DFT results

Zr4W3Mo5 (P-6m2) by r²SCAN -> ΔH<sub>f</sub> -0.10 eV/atom
Hf4Ti10N15 (P4/n) by r²SCAN -> ΔH<sub>f</sub> -1.89 eV/atom
AuCa<sub>17</sub>Mo<sub>5</sub>O<sub>36</sub>Re (P1) by r²SCAN -> ΔH<sub>f</sub> -2.81 eV/atom
CCaO<sub>3</sub> (Cmcm) by r²SCAN -> ΔH<sub>f</sub> -2.41 eV/atom [lab value: CCaO3 (R-3c): formation enthalpy -1207.6 kJ/mol, or -2.5032 eV/atom (298 K)]
Mo<sub>3</sub>SbTcW<sub>5</sub> (Cmcm) by r²SCAN+rVV10 -> ΔH<sub>f</sub> 0.04 eV/atom
La23Pt7Cd4 (P63mc) by r²SCAN -> ΔH<sub>f</sub> -0.68 eV/atom
rutile CoO<sub>2</sub> by r²SCAN -> ΔH<sub>f</sub> -1.12 eV/atom
F<sub>3</sub>HOSn (P2<sub>1</sub>/m) by r²SCAN+rVV10 -> ΔH<sub>f</sub> -2.12 eV/atom
Ba<sub>2</sub>O<sub>8</sub>Si<sub>3</sub> (P2<sub>1</sub>/c) by r²SCAN -> ΔH<sub>f</sub> -3.13 eV/atom [lab value: formation enthalpy -4194 kJ/mol (298 K, calorimetry)]
F<sub>2</sub>GeSe (Pna2<sub>1</sub>) by HSE06 -> ΔH<sub>f</sub> -1.68 eV/atom
Ta<sub>2</sub>CH (P3m1) by r²SCAN -> ΔH<sub>f</sub> -0.54 eV/atom
SnB6 (P-3m1) by r²SCAN -> ΔH<sub>f</sub> 0.10 eV/atom
MoCoSi (Ama2) by r²SCAN -> ΔH<sub>f</sub> -0.45 eV/atom
CaFe2O4-type O<sub>4</sub>SrY<sub>2</sub> by r²SCAN -> ΔH<sub>f</sub> -3.63 eV/atom
INd2Zn2 (P63/mmc) by r²SCAN+rVV10 -> ΔH<sub>f</sub> -0.74 eV/atom
Sr3SnO (P63/mmc) by r²SCAN -> ΔH<sub>f</sub> -1.68 eV/atom